Simulation summary

| Formula | Symmetry | Case | Method | Remark | Result | measured |
|---|---|---|---|---|---|---|
| BaBrIO<sub>4</sub> | Aea2, No. 41 | - | vdW-DF-C09 | doubtful: it relaxed to a cell whose proportions differ from the given one's by over 8% | highest phonon frequency at q = 0 for the cell used in the calculation 666.2 cm⁻¹; BaO<sub>4</sub>Br<sub>2</sub>–BaO<sub>4</sub>I<sub>2</sub> mixing energy (Ccce endmembers as reference) 0.404 meV/atom | - |
| AlGa<sub>3</sub>Y<sub>2</sub>Zn<sub>4</sub> | C222, No. 21 | - | r2SCAN | - | N(E) within ~0.4 eV of E<sub>F</sub> 0.232 states/eV per atom; highest phonon frequency at q = 0 for the cell used in the calculation 293.3 cm⁻¹; YZn<sub>2</sub>Ga<sub>2</sub>–YZn<sub>2</sub>Al<sub>2</sub> mixing energy (I4/mmm endmembers as reference) -0.649 meV/atom | - |
| LuNOZn | Pmma, No. 51 | - | PBEsol | - | harmonic average of the effective mass of holes over crystal directions 0.668 m_0; isotropic shear modulus μ (Hill approximation) 45.54 GPa; polycrystalline Young's modulus (Hill) 123.5 GPa; ν (Hill average) 0.356; aggregate compressional wave velocity V<sub>P</sub> 4.889 km/s | - |
| CaCuPtSi2 | I-4m2 | - | MACE-MPA-0 (machine-learned potential) | - | formation enthalpy -0.7 eV per atom | - |
| AlBInSb<sub>3</sub> | Cm, No. 8 | - | PBEsol | without LO-TO splitting | highest Γ-point phonon frequency 537 cm⁻¹ | - |
| Nb<sub>2</sub>Ru | I4/mmm, No. 139 | - | RPA@r2SCAN | - | formation enthalpy -0.2 eV per atom | - |
| Rh<sub>5</sub>Sn<sub>3</sub> | Cmmm, No. 65 | - | r2SCAN | - | lowest optical-branch frequency at the BZ center (negative for an imaginary mode) 68.45 cm⁻¹ | - |
| AlIn<sub>3</sub>Sb<sub>2</sub>Te<sub>6</sub> | C2/m, No. 12 | - | HSEsol | - | average volume per atom 30 Å³/atom | - |
| LaPdSb | F-43m, No. 216 | - | HSE06 | - | a 6.810 Å; density ρ 7.719 g/cm³; mean distance to the closest neighbouring atom 2.949 Å | - |
| PtSe<sub>2</sub>Te<sub>2</sub>Zr | P3m1, No. 156 | under uniaxial strain of +0.75% in the [11-20] direction | HSE06+D3(BJ) | - | calculated bandgap 0.0 eV | - |
| TbRu2B2 | I4/mmm | -0.5% uniaxial strain along [110] | PBEsol | - | N(E) within ~0.2 eV of E<sub>F</sub> 1.662 states/eV per atom; spin polarization near E<sub>F</sub> -64.47 %; maximum site-projected spin moment 5.957 μB; elastic strain energy 0.286 meV/atom; axial stress under uniaxial loading (tensile positive) -1.084 GPa | - |
| As<sub>7</sub>Ga<sub>6</sub>In | I-4m2, No. 119 | - | PET-MAD-S 1.6 (machine-learned potential) | - | average volume per atom 24 Å³/atom | - |
| rock-salt PZr | - | - | r2SCAN | - | formation enthalpy -1.5 eV per atom | - |
| MgSnO3 | P21/m | on the lattice of MgGeO3 | rVV10 | without LO-TO splitting | highest Γ-point phonon frequency 777 cm⁻¹ | - |
| beta-Ga<sub>2</sub>O<sub>3</sub> | C2/m, No. 12 | biaxially strained by +3% in the (010) plane, cell otherwise fixed | PBEsol | without LO-TO splitting | highest Γ-point phonon frequency 673 cm⁻¹ | unstrained Ga2O3 (monoclinic beta, C2/m): highest zone-centre phonon = 766.7 cm⁻¹ (single crystal, 300 K, Raman scattering) |
| HfSbY | P4/nmm, No. 129 | - | PBEsol | - | lowest optical-branch frequency at the BZ center (negative for an imaginary mode) 87.77 cm⁻¹; 300 K lattice-scattering resistivity in the basal plane 27.03 μΩ cm; c-axis resistivity due to electron-phonon scattering at 300 K 99.52 μΩ cm; EPC constant λ 0.340; electron MFP at 300 K 4.803 nm | - |
| Cl<sub>2</sub>CsCu | P4/nmm, No. 129 | - | MACE-MPA-0 (machine-learned potential) | - | average volume per atom 29 Å³/atom | - |
| AlGeN<sub>2</sub>Ti<sub>4</sub> | P-6m2, No. 187 | - | r2SCAN | - | resistivity ρ at 300 K 22 μΩ cm | - |
| MgAl2Se4 | I-42m | +3% biaxial strain in the (001) plane | HSE06 | - | average volume per atom 26 Å³/atom | - |
| AlSb | F-43m | -1% uniaxial strain along [110] | HSE06 | - | calculated bandgap 1.7 eV | unstrained AlSb (F-43m): band gap = 1.6 eV |
| BaSrCuO2Se | I4/mmm | - | LDA | doubtful: it includes the strain energy of another functional's geometry | formation enthalpy -2.2 eV per atom | - |
| Sn2Ge2SSe3 | Pm | +2% biaxial strain in the (001) plane | r2SCAN+rVV10 | - | average volume per atom 25 Å³/atom | - |
| AuCu3O2 | P2 | - | PBEsol | - | calculated minimum direct energy gap 0.370 eV | - |
| AuBTi | Cmcm, No. 63 | - | PBEsol | without LO-TO splitting | highest Γ-point phonon frequency 838 cm⁻¹ | - |
| MgMoO<sub>4</sub> | Cmcm, No. 63 | - | SCAN | - | formation enthalpy -2.5 eV per atom | MgMoO4 (C2/m): formation enthalpy = -341.2 kcal/mol, or -2.466 eV/atom (298 K, EMF) |
| BaSrCu4 | Immm | - | HISS | - | N(E) within ~0.2 eV of E<sub>F</sub> 0.323 states/eV per atom | - |
| Br<sub>3</sub>CaPZn<sub>2</sub> | Pm, No. 6 | - | optPBE-vdW | doubtful: it relaxed to a cell whose proportions differ from the given one's by over 8% | average volume per atom 30 Å³/atom | - |
| GaO<sub>6</sub>SbTe | P312, No. 149 | - | LDA | doubtful: it relaxed to a cell whose proportions differ from the given one's by over 8% | static dielectric constant ε<sub>0</sub> 16 | - |
| NiPdTe<sub>4</sub> | P2/m, No. 10 | - | rVV10 | - | average volume per atom 25 Å³/atom | - |
| Sc2ZrZnN | P4/mmm | - | PET-OMat-S (machine-learned potential) | - | C<sub>44</sub> 75.28 GPa; ν (Hill average) 0.204; aggregate compressional wave velocity V<sub>P</sub> 6.746 km/s; polycrystalline shear wave velocity 4.113 km/s; Debye temperature from elastic wave velocities 523.7 K | - |
| MgZn4Se3Te2 | R3m | +1% biaxial strain in the (0001) plane | PET-OMat-S (machine-learned potential) | - | elastic strain energy 1.516 meV/atom; average in-plane stress (tensile positive) 0.891 GPa | - |
| Al<sub>2</sub>SSi | I-42d, No. 122 | - | r2SCAN | - | harmonic average of the effective mass of holes over crystal directions 0.597 m_0 | - |